DFT results

Compound & Space group & System & Theory & Remark & Calculated E$_g$ (direct) [eV] & experiment \\
\hline
Bi$_5$Sb$_3$Se$_{12}$ & Pm, monoclinic & shear strain of +3.6% between the [100] and [010] directions & r²SCAN+D3(BJ) & - & 1.183 & - \\
K$_2$P$_4$S$_7$ & C2/c, monoclinic & - & HSE06@PBE & - & 2.508 & - \\
Ga$_8$Te$_2$Se$_5$S & P3m1, trigonal & - & DFT-LDA & - & 0.263 & - \\
SnAl$_4$SiO$_{10}$ & Amm2, orthorhombic & - & HSE06@PBE & - & 5.527 & - \\
InAlO3 & Cc & - & GGA-PBE & - & 2.332 & - \\
TaVO5 & I4mm & - & GGA-PBE & doubtful: the gap is so narrow that the bands may be crossed or inverted & 0.138 & - \\
ordered CsCl$_{0.5}$Br$_{0.5}$ & P4/mmm, tetragonal & (001) plane strained biaxially by +3% & GW (G0W0@PBEsol) & - & 6.883 & - \\
Ba2CaWO6 & I4/m & - & LAK & - & 3.452 & band gap 3.6 eV (powder, diffuse reflectance) \\
Ga$_3$P$_2$As & P$\bar{4}$m2, tetragonal & uniaxial strain ∥ [100]: +0.75% & PBE0@PBE & - & 2.715 & - \\
B$_6$N$_5$As & Cm, monoclinic & external pressure of 12 GPa & HSE06@PBE & - & 2.162 & - \\
WMgO$_4$ & Cmcm, orthorhombic & - & PBE+U & - & 4.664 & WMgO4 (wolframite, P2/c): band gap 4.06 eV (direct, optical absorption) \\
tetragonal TiBaO$_3$ & P4mm, tetragonal & +2.4% strain along the [110] axis, no transverse cell relaxation & HSEsol & - & 3.465 & unstrained TiBaO3 (P4mm): smallest direct gap 3.05 eV (298 K, optical absorption) \\
Ge$_5$C & P$\bar{6}$2m, hexagonal & - & LAK & doubtful: the gap is so narrow that the bands may be crossed or inverted & 0.059 & - \\
SiC$_3$ & R3m, rhombohedral & (0001) plane strained biaxially by -0.75% & PBE0@PBE & - & 4.768 & - \\
Cr$_2$O$_3$ & R$\bar{3}$c, rhombohedral & uniaxial strain ∥ [0001]: -0.75% & DFT-LDA & - & 1.420 & Cr2O3 (corundum, R-3c): smallest direct gap 3.2 eV (film, 300 K, UV-Vis-IR absorption) \\
TaLiO$_3$ & Pnma, orthorhombic & - & GGA-PBE & - & 2.496 & TaLiO3 (R3c): smallest direct gap 4.9 eV (298 K) \\
CdHgZn2S4 & P3m1 & - & GGA-PBEsol & - & 0.724 & - \\
TiZr$_2$HfO$_8$ & I$\bar{4}$2m, tetragonal & (110) plane strained biaxially by -1% & HSE & - & 5.283 & - \\
ordered GaSe$_{0.75}$S$_{0.25}$ & P3m1, trigonal & - & HSE06@PBE & - & 1.675 & - \\
ordered InGa$_{0.5}$Al$_{0.5}$S$_3$ & R3 & - & GGA-PBE & - & 1.183 & - \\
HgZn2SeTe2 & P3m1 & at 2 GPa & B3LYP & - & 0.899 & - \\
3C-SiC & F$\bar{4}$3m, cubic & (001) plane strained biaxially by +1% & HSE06@PBE & - & 5.723 & unstrained SiC (3C, F-43m): smallest direct gap 5.8 eV (X5v-X1c critical point transition, assigned with band calculation, reflectivity) \\
hexagonal-diamond Ge & P63/mmc & - & HSE & - & 0.296 & - \\
SnPtS2Se2 & - & sheet, +0.5% uniaxial strain in its plane, at right angles to a shortest lattice vector & r²SCAN & - & 1.614 & - \\